Computed values

When AlInN2 (Pmn21, no. 31) (at 1.5 GPa) is calculated with MACE-MPA-0 (machine-learned potential), the volume per atom is 12.9 Å3/atom. We ran PBE on Co5Pt2Cu (P3m1) (remark: doubtful: it includes the strain energy of another functional's geometry) and found that its E_form is 0.05 eV/atom. When a sheet of GeSe (+1.6% biaxial strain in its plane) is calculated with PBE, the calculated electronic band gap is 1.05 eV. When Al2YLaO6 (R32, no. 155) (ε_biax = +2% in the (0001) plane) is calculated with HSE06@PBE, the calculated minimum direct band gap is 6.785 eV. We ran GFN1-xTB (tight binding) on SnSi2Ge3 (P3m1, no. 156) (ε_biax = +1% in the (0001) plane) and found that its energy relative to the unstrained structure is 1.926 meV/atom and its average in-plane stress (tensile positive) is 1.271 GPa. We ran PBE+D3(BJ) on 3R-WS2 (R3m) (at 3 GPa) (remark: without LO-TO splitting) and found that its highest Γ-point phonon frequency is 437 cm-1. In experiments on WS2 (P63/mmc) at ambient pressure, the highest zone-centre phonon is 438.3 cm⁻¹ (powder, 300 K, infrared reflectance). When NbTaC2 (P-6m2, no. 187) (ε_biax = +1.2% in the (11-20) plane) is calculated with PBE, the ε⊥ (normal to the (11-20) plane) is -0.734 %. We ran r2SCAN on a 2D sheet of CdCl2 and found that its IP is 8.39 eV. When BiAgSe2 (P4/mmm, no. 123) is calculated with LDA, the volume per atom is 23.6 Å3/atom. Experiment gives BiAgSe2 (R-3m) a volume of 24.77 Å³/atom (diffraction). When CoNi2Si6 (I4/mmm) (-0.5% biaxial strain in the (110) plane) is calculated with PBE, the density of states within about 0.2 eV of the Fermi energy is 0.163 states/eV per atom, the energy relative to the unstrained structure is 0.409 meV/atom and the average in-plane stress (tensile positive) is -1.023 GPa. When ScGaN2 (P3m1) is calculated with HSE06, the calculated minimum direct band gap is 3.455 eV. We ran r2SCAN on V2SrC2 (P4mm, no. 99) (FM spin arrangement) and found that its density of states within about 0.4 eV of the Fermi energy is 0.518 states/eV per atom, its near-EF spin polarization is 12.33 % and its largest local spin magnetic moment μ_spin is 0.599 μB.